monoclinic VZr2NaF11 [C2/m] by r2SCAN+rVV10 -> largest single-site spin moment (m_max) 2.385 Bohr magnetons
CrZnSF5 [P1], Ga substituting for Zn (4-fold site), 1 in 4 by rMS-RPBEl -> largest single-site spin moment (m_max) 2.870 Bohr magnetons
rhombohedral Co2Ca3O6 [R-3c] by r²SCAN -> largest single-site spin moment (m_max) 2.908 Bohr magnetons; vs measured: ordered moment 5.1 μB (rhombohedral, single crystal, for Co, single-crystal magnetization)
trigonal CrRbS2O8 [P-3] by GGA-PBEsol -> largest single-site spin moment (m_max) 2.499 Bohr magnetons
monoclinic VMg2O3 [C2/m] by GGA-PBEsol -> largest single-site spin moment (m_max) 2.005 Bohr magnetons
tetragonal Ir4Mn(001) slab [I4/m], 3.8 Å thick by r²SCAN (remark: not the ground state) -> largest single-site spin moment (m_max) 4.351 Bohr magnetons
tetragonal VTa2O6 [P42/mnm] by r²SCAN (remark: not the ground state) -> largest single-site spin moment (m_max) 2.213 Bohr magnetons
V2MoO6 [P42/mnm], (001) surface, 12.3 Å film by r²SCAN (remark: doubtful) -> largest single-site spin moment (m_max) 1.336 Bohr magnetons
wolframite-type MgWO4 [P2/c], Br substituting for O (next to 1 W), 1 in 16 by r2SCAN+D3(BJ) (remark: doubtful: differences from other cells or methods may come from unequal k-meshes, smearings or other settings) -> largest single-site spin moment (m_max) 0.421 Bohr magnetons
monoclinic NpLi2Na2O5(010) slab [Cm], 6.7 Å thick by HSE12s -> largest single-site spin moment (m_max) 1.083 Bohr magnetons
monoclinic Pd2US4 [C2/c] by DFT-LDA -> largest single-site spin moment (m_max) 1.606 Bohr magnetons
tetragonal MgFr2H4 [I4/mmm], neutral H self-interstitial (H_i), simulation box of 35 atoms by r2SCANh (remark: doubtful: differences from other cells or methods may come from unequal k-meshes, smearings or other settings) -> largest single-site spin moment (m_max) 0.355 Bohr magnetons
tetragonal CrPO5 [P4/n], free-standing 2D crystal, layer count 1 by DFT-LDA -> largest single-site spin moment (m_max) 1.077 Bohr magnetons
Mn2NiO8 [P-3], sheet, 1 layer by r2SCAN+rVV10 -> largest single-site spin moment (m_max) 1.491 Bohr magnetons
tetragonal ULi3O4 [I4/mmm] by PBEsol+U -> largest single-site spin moment (m_max) 0.813 Bohr magnetons
monoclinic CoBaSe2O8 [C2/m] by B3PW91 -> largest single-site spin moment (m_max) 2.717 Bohr magnetons, median energy of optical excitations 13.33 eV
BaInCrF6 [P3m1] by r2SCAN+rVV10 -> largest single-site spin moment (m_max) 2.540 Bohr magnetons
rhombohedral CuFeAs2O6 [R3] by HSEsol (remark: doubtful: the cells may be in different spin or electronic states, so their differences needn't come from the stated change) -> largest single-site spin moment (m_max) 3.884 Bohr magnetons
monoclinic MoMgF6 [C2/m] by r2SCAN+D3(BJ)+SOC -> largest single-site spin moment (m_max) 1.725 Bohr magnetons, maximum on-site orbital magnetic moment (absolute value) 0.070 Bohr magnetons
tetragonal Ru2MgBaO8 [I-4] by LAK -> largest single-site spin moment (m_max) 1.045 Bohr magnetons
trigonal PtMnBaO6 [P312] by r²SCAN -> largest single-site spin moment (m_max) 2.391 Bohr magnetons
rocksalt PbS, Re dopant on a Pb site (Re_Pb), 1 out of 16 by r2SCAN-L -> largest single-site spin moment (m_max) 2.398 Bohr magnetons
monoclinic Cu3O2F2(010) slab [P21/c], 6.0 Å thick by GGA-PBEsol (remark: doubtful: two programs disagree under PBEsol) -> largest single-site spin moment (m_max) 0.448 Bohr magnetons
tetragonal U2O2Te(101) slab [I4/mmm], 3.7 Å thick by vdW-DF2 -> largest single-site spin moment (m_max) 2.672 Bohr magnetons
orthorhombic NiCu2O3(010) slab [Pmmn], 4.7 Å thick by HSE (remark: not the ground state; doubtful) -> largest single-site spin moment (m_max) 1.518 Bohr magnetons
rhombohedral UNa2I6 [R-3], free-standing 2D crystal, layer count 1 by rVV10 -> largest single-site spin moment (m_max) 2.054 Bohr magnetons
tetragonal MnRb2F5 [P4/mmm] by GGA-PBEsol -> largest single-site spin moment (m_max) 3.279 Bohr magnetons; vs measured: ordered moment 3.3 μB (for Mn, give or take 0.1, by neutron diffraction, on a powder)
cubic ReTl2Cl6 [Fm-3m] by SCAN+rVV10 (remark: not the ground state) -> largest single-site spin moment (m_max) 2.385 Bohr magnetons
hexagonal Pt5Co(10-10) slab [P-62m], 8.2 Å thick by r²SCAN -> largest single-site spin moment (m_max) 2.331 Bohr magnetons
monoclinic MnLi2TeO6 [C2] by r²SCAN -> largest single-site spin moment (m_max) 2.622 Bohr magnetons
monoclinic V2Ga2O7(010) slab [C2/m], 4.3 Å thick by r2SCAN+rVV10 -> largest single-site spin moment (m_max) 0.824 Bohr magnetons
trigonal CoSb2O6 [P-31m] by GGA-PBEsol (remark: not the ground state) -> largest single-site spin moment (m_max) 2.612 Bohr magnetons; vs measured: CoSb2O6 (P42/mnm): ordered moment 3.3 μB (powder, for Co, neutron diffraction)